Calculations on monoclinic Cs2Ga2P2O (space group #12) with GGA-PBEsol (remark: doubtful) yield a mean electronic relative permittivity of 6.540 and a long-wavelength refractive index (mean over directions) of 2.557. With GGA-PBEsol, we obtain for trigonal Al2GaB3N6 (space group #157) a mean electronic relative permittivity of 5.117, a long-wavelength refractive index (mean over directions) of 2.262 and a birefringence (extraordinary less ordinary index) of 0.030. With r2SCAN+D3(BJ)-ATM, we obtain for orthorhombic SrInGaO4 (strontium indium gallium oxide) (space group #74) a mean electronic relative permittivity of 3.832 and a long-wavelength refractive index (mean over directions) of 1.958. Calculations on chalcopyrite LiAlTe2 with GGA-PBEsol yield a mean electronic relative permittivity of 6.302, a long-wavelength refractive index (mean over directions) of 2.510 and a birefringence (extraordinary less ordinary index) of 0.066. Calculations on Sc2HfSiO7 (space group Cm) with GGA-PBEsol yield a mean electronic relative permittivity of 3.844 and a long-wavelength refractive index (mean over directions) of 1.961. With GGA-PBEsol, we obtain for Sn2SiGeN4 (space group Cm) a mean electronic relative permittivity of 10.13 and a long-wavelength refractive index (mean over directions) of 3.182. Calculations on monoclinic BaSr2Te3 (barium strontium telluride) (space group #15) with GGA-PBEsol yield a mean electronic relative permittivity of 6.248 and a long-wavelength refractive index (mean over directions) of 2.499. With GGA-PBEsol, we obtain for tetragonal Mg2SnSiAs4 (space group #82) (remark: doubtful) a mean electronic relative permittivity of 11.09 and a long-wavelength refractive index (mean over directions) of 3.329. With GGA-PBEsol, we obtain for monoclinic Mg3CdSn2O8 (magnesium cadmium tin oxide) (space group #6) a mean electronic relative permittivity of 4.031 and a long-wavelength refractive index (mean over directions) of 2.008. Calculations on tetragonal InBN2 (space group #122) with DFT-LDA yield a mean electronic relative permittivity of 6.887 and a long-wavelength refractive index (mean over directions) of 2.624. With GGA-PBEsol, we obtain for monoclinic Sc2C3N6 (space group #12) a mean electronic relative permittivity of 5.902 and a long-wavelength refractive index (mean over directions) of 2.429. With GGA-PBEsol, we obtain for monoclinic CsUO3Cl (space group #11) a mean electronic relative permittivity of 3.659 and a long-wavelength refractive index (mean over directions) of 1.913. With GGA-PBEsol, we obtain for Al3InO4 (space group Amm2) a mean electronic relative permittivity of 4.615 and a long-wavelength refractive index (mean over directions) of 2.148. Calculations on monoclinic Zn2Si2PSbAs2 (space group #5) with GGA-PBEsol (remark: doubtful) yield a mean electronic relative permittivity of 14.00 and a long-wavelength refractive index (mean over directions) of 3.741. Calculations on SrAl2TiO6 (space group C2/c) with GGA-PBEsol yield a mean electronic relative permittivity of 3.337 and a long-wavelength refractive index (mean over directions) of 1.827. With GGA-PBEsol, we obtain for LiSc2BiO6 (space group R3) a mean electronic relative permittivity of 5.112 and a long-wavelength refractive index (mean over directions) of 2.261. Calculations on CaIn2PbBr6 (space group R3) with GGA-PBEsol yield a mean electronic relative permittivity of 4.475 and a long-wavelength refractive index (mean over directions) of 2.115. Calculations on monoclinic Na2ScSbSeS3 (space group #6) with GGA-PBEsol yield a mean electronic relative permittivity of 8.383 and a long-wavelength refractive index (mean over directions) of 2.895. With GGA-PBEsol, we obtain for tetragonal Sr4ZnCdGe4O2S12 (space group #81) a mean electronic relative permittivity of 5.087, a long-wavelength refractive index (mean over directions) of 2.256 and a birefringence (extraordinary less ordinary index) of 0.115. Calculations on CaGaBSnO6 (space group R3) with GGA-PBEsol yield a mean electronic relative permittivity of 3.694, a long-wavelength refractive index (mean over directions) of 1.922 and a birefringence (extraordinary less ordinary index) of -0.170. When YAlO3 (Pnma) is measured, the refractive index is 1.95 (single crystal, at 370 nm, Ce-activated). When YAlO3 (orthorhombic distorted perovskite (Pbnm), Pnma) is measured, the electronic permittivity is 3.625 (single crystal, along b, 300 K, spectroscopic ellipsometry). With N12, we obtain for orthorhombic YAlO3 (yttrium aluminum oxide) (space group #26) a mean electronic relative permittivity of 3.808 and a long-wavelength refractive index (mean over directions) of 1.951. Calculations on monoclinic Zn3CdTa2N6 (zinc cadmium tantalum nitride) (space group #5) with GGA-PBEsol yield a mean electronic relative permittivity of 8.942 and a long-wavelength refractive index (mean over directions) of 2.990. With GGA-PBEsol, we obtain for tetragonal HfZrSi2O8 (space group #82) a mean electronic relative permittivity of 4.462, a long-wavelength refractive index (mean over directions) of 2.112 and a birefringence (extraordinary less ordinary index) of -0.015. With GGA-PBEsol, we obtain for tetragonal CaMgW2O8 (calcium magnesium tungsten oxide) (space group #82) a mean electronic relative permittivity of 4.173, a long-wavelength refractive index (mean over directions) of 2.043 and a birefringence (extraordinary less ordinary index) of 0.031. Calculations on trigonal Sr3Ga3Si2SbO14 (space group #150) with N12 yield a mean electronic relative permittivity of 3.128 and a long-wavelength refractive index (mean over directions) of 1.768. With GGA-PBEsol, we obtain for orthorhombic Fr3KBr3Cl (space group #38) a mean electronic relative permittivity of 2.698 and a long-wavelength refractive index (mean over directions) of 1.643. With GGA-PBEsol, we obtain for orthorhombic Cs3RbAu4O4 (cesium rubidium gold oxide) (space group #44) (remark: doubtful) a mean electronic relative permittivity of 4.113 and a long-wavelength refractive index (mean over directions) of 2.028. With r2SCAN+D3(BJ)-ATM, we obtain for monoclinic Ca2SnSiO6 (space group #12) a mean electronic relative permittivity of 3.759 and a long-wavelength refractive index (mean over directions) of 1.939. With GGA-PBEsol, we obtain for trigonal BeZnSeTe (space group #156) a mean electronic relative permittivity of 7.430 and a long-wavelength refractive index (mean over directions) of 2.726. With GAM, we obtain for SrCa2Te3 (space group P-3m1) a mean electronic relative permittivity of 6.290, a long-wavelength refractive index (mean over directions) of 2.508 and a birefringence (extraordinary less ordinary index) of 0.003. Calculations on rhombohedral Rb3K2CuP2 (rubidium potassium copper phosphide) (space group #166) with GGA-PBEsol (remark: doubtful) yield a mean electronic relative permittivity of 6.142 and a long-wavelength refractive index (mean over directions) of 2.478. Calculations on monoclinic Cs4Bi2O5 (cesium bismuth oxide) (space group #8) with GGA-PBEsol yield a mean electronic relative permittivity of 3.537 and a long-wavelength refractive index (mean over directions) of 1.881.